Simulation summary

compound; space group; case; lab value; functional; incompressibility [GPa]
ordered Cs₀.₇₅Rb₀.₂₅Cl; Pm3̄m; -; -; DFT-PBEsol; 15
NaAlSi; P4/nmm; at 6 GPa; -; DFT-PBEsol; 68
zinc-blende BeTe; -; -; bulk modulus = 66.8 GPa (zinc blende (B3), powder, 300 K); DFT-PBEsol; 60
galena (PbS); Fm3̄m; -; bulk modulus = 62.2 GPa (galena, single crystal, 298 K, from single-crystal elastic constants); DFT-PBEsol; 60
Na3VSe4; I-43m; -; -; PET-MAD-S 1.6 (machine-learned potential); 26
SiC; P3m1; -; SiC (phase not stated): bulk modulus = 214 GPa (polycrystal, ultrasonic); DFT-PBEsol; 206
ordered CdTe₀.₅S₀.₅; Cm; -; -; DFT-PBEsol; 49
YSc₃Ni₄Bi₄; P4̄3m; -; -; DFT-PBEsol; 97
HfWVC₃; P3m1; -; -; DFT-PBEsol; 313
zinc-blende AlAs; F4̄3m; -; bulk modulus = 77 GPa (zincblende); DFT-PBEsol; 72
α-Ti; -; -; bulk modulus = 105.1 GPa (isothermal); DFT-PBEsol; 120
In4P3Sb; P-43m; -; -; GFN1-xTB (tight binding); 62
TaCuNiAl; P4mm; -; -; DFT-r2SCAN; 182
BAlP₂; P4̄m2; -; -; PET-OMAD-S (machine-learned potential); 111
BeHfSi; P63/mmc; -; -; PET-OMAD-S (machine-learned potential); 144
Hf₂Ni₂SnGe; P4̄m2; -; -; PET-OMAD-S (machine-learned potential); 138
AlB2-type VB2; P6/mmm; -; bulk modulus = 262 GPa (high-pressure X-ray diffraction); DFT-PBEsol; 299
KAg₃Br₄; Pm3̄m; -; -; PET-OMAD-S (machine-learned potential); 42
wurtzite GaP; P6₃mc; -; GaP (F-43m): bulk modulus = 91.43 GPa; DFT-PBEsol; 84
rock-salt NaI; -; -; bulk modulus = 15.1 GPa (piston volume); DFT (LDA); 21
Al₃AsSb₂; I4̄m2; -; -; DFT-PBEsol; 59
β-HGaO2; Pmn21; -; -; DFT-PBEsol; 161
B1 CaSe; -; -; bulk modulus = 51 GPa (equation of state); DFT (LDA); 57
diamond-cubic Ge; -; at 1 GPa; Ge (4-coordinated, Fd-3m) at ambient pressure: bulk modulus = 75 GPa; DFT-PBEsol; 73